Ge4SSeTe2 (Pm, No. 6) / rev-vdW-DF2 / min. Ge–1NN distance: 2.419 Å / longest Ge–neighbour distance in the first coordination sphere: 2.783 Å
GeO4Si (Cm, No. 8), Cm-type order, 25% pairs of dissimilar atoms / HSE06 hybrid DFT / computed Eg: 5.75 eV
S4Se4Sn3Ti (C2/m, No. 12), biaxially strained by +3% in the (010) plane / DFT-LDA / density of electronic states g(E) within roughly 0.4 eV on either side of the Fermi level: 0.336 states/eV per atom / elastic strain energy: 9.183 meV per atom / average in-plane stress (tensile positive): 1.990 GPa
BiSbSe2Te (R3m) / PBE+D3(BJ) / density ρ: 7.094 g/cm³ / average nearest-neighbor distance: 2.939 Å / unit-cell parameter a: 4.163 Å / c-axis length: 28.83 Å / mean distance d_avg of the 6 nearest atoms from the Bi site: 3.054 Å [observed: a = 4.16, c = 29.41 Å (powder XRD of crushed crystals)]
AlN (F-43m) / PBE+D3 / average ε∞: 4.555 / directionally averaged long-wavelength refractive index: 2.134 / birefringence (ne − no): 0.000 [observed: electronic permittivity = 4.2 (zinc blende); AlN (wurtzite, P63mc): refractive index = 2.15 (300 K, infrared)]
LiCl (lithium chloride) (Pm-3m, No. 221) / PBE0 / computed Eg: 6.53 eV [observed: LiCl (NaCl structure, Fm-3m): band gap = 9.4 eV]
HfZrV2O8 (P422) / PET-OMat-S (machine-learned potential) / lowest q = 0 optical phonon frequency ν_opt (minus sign if imaginary): -103.8 cm^-1
Ge3O8Ti (P2/m, No. 10) / r2SCAN meta-GGA / density ρ: 5.657 g/cm³ / average nearest-neighbor distance: 1.896 Å / unit-cell parameter a: 4.468 Å / b-axis lattice constant: 2.891 Å / c-axis length: 8.948 Å / conventional-cell β: 90.13 degrees